Simulation summary

| Compound | Symmetry | Case | Theory | Result | experiment |
|---|---|---|---|---|---|
| ScAlWO6 | P-31c | - | DFT-HSE06 | V/N 10.4 Å³ per atom | - |
| ZrTiHf<sub>2</sub>O<sub>8</sub> | Immm, #71 | - | GW (G0W0@PBE) | calculated band gap 4.33 eV | - |
| antiperovskite Sr3NSb | Pm-3m | -2% biaxial strain in the (001) plane | DFT-PBEsol | calculated band gap 0.00 eV | unstrained Sr3NSb (Pm-3m): band gap = 1.15 eV (powder, diffuse reflectance) |
| InAlS<sub>2</sub> | C2/c, #15 | - | HISS | calculated E<sub>g</sub>^dir 1.211 eV | - |
| W<sub>3</sub>Mo<sub>3</sub>Al<sub>2</sub> | P-4m2, #115 | - | DFT-HSE06 | density of states within about 0.2 eV of the Fermi energy 0.571 states/eV per atom | - |
| Mg<sub>2</sub>Cd<sub>2</sub>S<sub>3</sub>Se | Cm, #8 | - | DFT-HSE06 | calculated band gap 2.97 eV | - |
| MgTiRu<sub>2</sub> | P4/mmm, #123 | - | DFT-r2SCAN | formation energy -0.37 eV atom⁻¹ | - |
| BaCu | Cmcm, #63 | constrained to the BaZn lattice | DFT-PBEsol | electron-phonon coupling constant λ 1.005; mean free path of electrons at 300 K 2.520 nm | - |
| lithia | Fm-3m, #225 | uniaxially strained by +4.5% along [001], zero transverse strain | DFT-r2SCAN | static dielectric constant ε<sub>0</sub> 7.7 | unstrained Li2O (Fm-3m): static permittivity = 6 (at 7-15 GHz, before irradiation, microwave cavity perturbation) |
| MoFe<sub>2</sub>GaN | P4/mmm, #123 | - | DFT-PBEsol | transverse elastic wave velocity in the polycrystal 3.778 km s⁻¹; elastic Debye temperature θ<sub>D</sub> 555.0 K | - |
| HfPt4Se9Te | P3m1 | +2.4% biaxial strain in the (0001) plane, other dimensions held | DFT (LDA) | density of states within about 0.4 eV of the Fermi energy 0.290 states/eV per atom | - |
| cooperite (platinum monosulfide) | - | - | DFT-PBEsol | single-crystal elastic constant C44 28.50 GPa; Voigt-Reuss-Hill Poisson ratio ν<sub>VRH</sub> 0.395; isotropic aggregate V<sub>P</sub> 4.343 km s⁻¹; transverse elastic wave velocity in the polycrystal 1.812 km s⁻¹; elastic Debye temperature θ<sub>D</sub> 231.6 K | - |